Simulation summary

| Crystal | Space group | System | Method | Remark | Result | experimental value |
|---|---|---|---|---|---|---|
| In2AsSb | P3m1 | - | PBE+D4 | - | calculated VBM–CBM gap 0.00 eV | InAs0.50Sb0.50 (alloy, zinc blende, F-43m): band gap = 0.11 eV (film, 5 K, magneto-infrared transmission) |
| HfNiGe (hafnium nickel germanide) | F-43m | (001)-plane biaxial strain: -2% | PBEsol | - | total energy per atom referenced to zero strain 12.83 meV atom⁻¹; mean in-plane normal stress in the tension-positive convention -6.469 GPa | - |
| PbSi3C4 | Amm2 | - | GFN1-xTB (tight binding) | - | calculated direct band gap 2.034 eV | - |
| MgZn3O4 (magnesium zinc oxide) | Pmm2 | +1.6% strain along [100], no Poisson relaxation | HSE06 | - | calculated direct band gap 2.814 eV | MgZn3O4 (alloy, P63mc): band gap = 3.83 eV (film, optical absorption) |
| intermetallic TiTaWCo9 | P3m1 | -2.4% strain applied along the [0001] axis | r2SCAN | - | a 5.072 Å; unit-cell parameter c 6.031 Å; density 11.65 g/cm3; mean distance to the closest neighbouring atom 2.472 Å; shortest center-to-vertex distance in the Co coordination polyhedron 2.466 Å; maximum distance from Co to its first-shell neighbors 2.558 Å | - |
| In2AlAs2Sb | P3m1 | -0.8% biaxial strain in the (0001) plane | PBEsol | - | cell volume per atom 28.1 Å³/atom | - |
| Y3Sc4InN8 (yttrium scandium indium nitride) | Pmmm | - | PET-OMat-S (machine-learned potential) | - | cell volume per atom 13.0 Å³/atom | - |
| P4O3S3 | C2 | - | PBE+D3 | doubtful | directionally averaged hole effective mass (harmonic mean) 1.298 m_0 | - |
| Hf3GeO8 | Pm-3m | - | r2SCAN | - | density 9.890 g/cm3; mean distance to the closest neighbouring atom 2.131 Å; a 4.981 Å; average distance from the Ge site to its 8 nearest neighbors 2.118 Å | - |
| K2SnGeCl6 | Pm | (100)-plane biaxial strain: -0.75% | LAK | - | total energy per atom referenced to zero strain 0.394 meV atom⁻¹; mean in-plane normal stress in the tension-positive convention -0.188 GPa | - |
| TiHf2NbSi4 | Pmmm | - | PET-OMat-S (machine-learned potential) | - | lowest zone-center optical phonon frequency (negative if imaginary) -30.82 cm-1 | - |
| calcite-type SrCO3 | - | - | PBEsol+D3 | - | cell volume per atom 14.1 Å³/atom | SrCO3 (Pnma): volume = 12.84 Å³/atom (diffraction) |
| CsCl-type CsBr | Pm-3m | at 4 GPa | LDA | - | directionally averaged hole effective mass (harmonic mean) 0.842 m_0 | - |
| Hg2SSe | P3m1 | (0001)-plane biaxial strain: -1.2% | PBEsol | - | lowest zone-center optical phonon frequency (negative if imaginary) 20.84 cm-1 | - |
| MgSiTe3 | - | nanosheet | r²SCAN+SOC | - | DOS within ~0.2 eV of E_F 0.376 states/eV per atom | - |
| intermetallic Pt3Fe | Cmmm | - | MEAM (force field) | - | cell volume per atom 14.2 Å³/atom | Pt3Fe (Pm-3m): volume = 14.42 Å³/atom (diffraction) |
| Sn2SiS4 | P21/c | +4.5% uniaxial strain along [010], other dimensions held | LDA | - | directionally averaged hole effective mass (harmonic mean) 1.969 m_0 | - |
| hexagonal NbB2 | - | - | PBEsol | - | a 3.098 Å; unit-cell parameter c 3.289 Å; density 6.957 g/cm3; mean distance to the closest neighbouring atom 2.002 Å | a = 3.089, c = 3.3 Å (ε, AlB2 type), density = 6.97 g/cm³ (hexagonal) |
| CoPdNi2 | Pmm2 | -1.2% biaxial strain in the (010) plane | PBEsol | - | maximum distance from Ni to its first-shell neighbors 2.607 Å; strain along the (010) plane normal 0.956 % | - |
| cubic perovskite KMgF3 | - | - | PBE | - | density 3.009 g/cm3; mean distance to the closest neighbouring atom 2.193 Å; a 4.051 Å; average distance from the Mg site to its 6 nearest neighbors 2.025 Å | density = 3.151 g/cm³ (perovskite, single crystal, 298 K, bulk density), a = 4.01 Å (perovskite, cubic perovskite cell) |
| In4Ga3AlN8 (indium gallium aluminum nitride) | Pm | shear strain of +1.5% between the [001] and [010] directions | PBE | - | directionally averaged hole effective mass (harmonic mean) 0.200 m_0; total energy per atom referenced to zero strain 0.588 meV atom⁻¹; shearing stress (τ) 0.922 GPa | - |
| wurtzite InAs | P63mc | - | LDA | - | G_VRH 27.00 GPa; E_Hill 70.34 GPa; elastic stiffness constant C11 98.36 GPa; elastic stiffness constant C12 45.14 GPa; elastic stiffness constant C13 33.04 GPa; elastic stiffness constant C33 115.6 GPa | InAs (F-43m): shear modulus = 30.5 GPa (isotropic average), Young's modulus = 74 GPa |
| CdZnS2 (cadmium zinc sulfide) | Pmc21 | - | PET-MAD-S 1.6 (machine-learned potential) | - | bulk modulus K 67 GPa | - |
| ZnSnAsSb | R3m | -1% strain applied along the [1-100] axis | r²SCAN+SOC | - | DOS within ~0.2 eV of E_F 0.028 states/eV per atom | - |
| Ge5C3 | Pmm2 | - | PET-MAD-S 1.6 (machine-learned potential) | - | bulk modulus K 133 GPa | - |
| RbBSe3 | P21/c | (100)-plane biaxial strain: -0.8% | r²SCAN+D3(BJ) | - | electron band mass 1.02 m_0 | - |
| YNbO4 (yttrium niobium oxide) | Cmmm | - | SevenNet-l3i5 (machine-learned potential) | - | cell volume per atom 13.8 Å³/atom | YNbO4 (C2/c): volume = 12.36 Å³/atom (diffraction) |
| intermetallic NiCuAl6 | P-6m2 | - | LDA | - | a 4.205 Å; unit-cell parameter c 7.586 Å; density 4.061 g/cm3; mean distance to the closest neighbouring atom 2.445 Å; shortest center-to-vertex distance in the Ni coordination polyhedron 2.428 Å; maximum distance from Ni to its first-shell neighbors 2.758 Å | - |
| Li3InAs2Mo2O14 | P-1 | - | r2SCAN | - | ΔE_f -1.97 eV per atom | - |
| Au2PbHfO4 | P-3m1 | on the lattice of Ag2PbHfO4 | PBEsol | - | calculated VBM–CBM gap 0.00 eV | - |
| RuNbO4 (ruthenium niobium oxide) | Cmmm | shear strain of +2.25% between the [001] and [010] directions | r2SCAN | - | DOS within ~0.2 eV of E_F 0.362 states/eV per atom; spin polarisation near the Fermi level -68.38 %; largest atomic spin magnetic moment 0.987 μB | - |
| InS (indium sulfide) | Pnnm | shear strain of +1.5% between the [100] and [001] directions | PBEsol | - | total energy per atom referenced to zero strain 0.334 meV atom⁻¹; shearing stress (τ) 0.302 GPa | - |